{"formula": "SrSnS3", "sg": "R-3c", "xc": "HSE06", "density [g/cm3]": 4.197, "⟨dNN⟩ [angstrom]": 2.624, "unit-cell edge length a [angstrom]": 7.136, "unit-cell edge length c [angstrom]": 16.28, "Sr-site bond length averaged over the 3 nearest neighbours [angstrom]": 2.916}
{"formula": "PtCu2Ga", "sg": "P4/mmm", "xc": "PBEsol", "remark": "doubtful: differences from other cells or methods may come from unequal k-meshes, smearings or other settings; without LO-TO splitting", "ω_max(Γ) [1/cm]": 226}
{"formula": "HfSnS2Te2", "sg": "P3m1", "xc": "r2SCAN+D3(BJ)", "mean density of states in a window of roughly ±0.2 eV centred on EF [states/eV per atom]": 0.175}
{"formula": "MgIn2SnO6", "sg": "P-3m1", "xc": "SOGGA11", "electron band mass [m₀]": 0.20}
{"formula": "ordered PbS0.25Se0.75", "sg": "P4/mmm", "xc": "PET-OMAD-S (machine-learned potential)", "formation enthalpy [eV/atom]": -0.53}
{"formula": "BaMgSn2Te4", "sg": "P2/m", "xc": "mBEEF", "formation enthalpy [eV/atom]": -0.73}
{"formula": "RaS2", "sg": "C2/c", "xc": "mTASK", "computed band gap [eV]": 3.01}
{"formula": "Zr2Ti", "sg": "I4/mmm", "xc": "LDA", "mean density of states in a window of roughly ±0.4 eV centred on EF [states/eV per atom]": 1.665}
{"formula": "BaGa2H6", "sg": "R3m", "xc": "HSE06+D3(BJ)", "remark": "doubtful", "hole effective mass (harmonic mean over directions) [m₀]": 0.963}
{"formula": "SrTiF6", "sg": "R-3m", "xc": "LDA", "computed band gap [eV]": 4.27}
{"formula": "Li3BiTe4", "sg": "Cmmm", "xc": "PET-OMAD-S (machine-learned potential)", "bulk modulus [GPa]": 38}
{"formula": "Mg2Zn3S4Se", "sg": "Imm2", "xc": "SCAN", "computed band gap [eV]": 2.79}
{"formula": "AgCuBr6", "sg": "R-3", "xc": "HSE06", "remark": "doubtful: a missing or small moment may come from starting with too little spin, or none", "formation enthalpy [eV/atom]": -0.01}
{"formula": "ErPdCu4", "sg": "F-43m", "xc": "LDA+U", "remark": "doubtful: the run may have ended in a false, metastable or unconverged electronic or spin state", "mean density of states in a window of roughly ±0.2 eV centred on EF [states/eV per atom]": 1.524, "DOS spin polarization near EF [%]": -77.94, "maximum atom-resolved spin moment [μ_B]": 0.506}
{"formula": "GaN", "sg": "P4_2/mnm", "case": "P = 4 GPa", "xc": "PBEsol", "lowest zone-centre optic mode frequency (negative when imaginary) [1/cm]": 69.71, "isotropic average of the lattice thermal conductivity tensor at 300 K [W/(m·K)]": 145.1, "κL perpendicular to c at 300 K [W/(m·K)]": 130.8, "c-axis component of the lattice thermal conductivity tensor at 300 K [W/(m·K)]": 173.8, "directionally averaged lattice thermal conductivity at 300 K without isotope scattering [W/(m·K)]": 157.1, "experiment": "GaN (P63mc): thermal conductivity = 2 W/(cm K) (single crystal, 1e+18 carriers per cm³, in the basal plane, 298 K, n-type, laser flash); GaN (P63mc) at ambient pressure: thermal conductivity = 210 W/(m K) (300 K), thermal conductivity = 200 W/(m K) (along c)"}
{"formula": "LiH4WNS4", "sg": "I-4", "xc": "HSE06+D3", "computed direct gap Eg,dir [eV]": 2.895}
{"formula": "beta-Cu2HgI4", "xc": "MACE-MPA-0+D3(BJ) (machine-learned potential)", "volume per atom [Å³ per atom]": 32.1, "experiment": "volume = 32.45 Å³/atom (diffraction)"}
{"formula": "CsNa2CuO2", "sg": "I4/mmm", "xc": "PBEsol", "elastic constant C33 [GPa]": 52.58, "elastic constant C44 [GPa]": 2.29, "Poisson's ratio from the Hill-averaged bulk and shear moduli": 0.395}
{"formula": "half-Heusler ZrPtPb", "xc": "PET-OMAD-S (machine-learned potential)", "formation enthalpy [eV/atom]": -0.77}
{"formula": "BaAg2Br8", "sg": "I422", "case": "under uniaxial strain of +1% in the [110] direction", "xc": "r²SCAN", "remark": "doubtful: it relaxed to a cell whose proportions differ from the given one's by over 8%", "energy relative to the unstrained structure [meV atom⁻¹]": 0.219, "σ (uniaxial, tension positive) [GPa]": 0.206}
{"formula": "KNbCl6", "sg": "R-3", "case": "P = 8 GPa", "xc": "PBEsol", "volume per atom [Å³ per atom]": 20.5}
{"formula": "Ca3Mg4Ag2La3", "sg": "Imm2", "xc": "PET-OMAD-S (machine-learned potential)", "volume per atom [Å³ per atom]": 28.5}
{"formula": "monoclinic InTaO4", "xc": "HSE06", "computed band gap [eV]": 5.26}
{"formula": "NaSrInF6", "sg": "P312", "xc": "MACE-MPA-0 (machine-learned potential)", "volume per atom [Å³ per atom]": 16.8}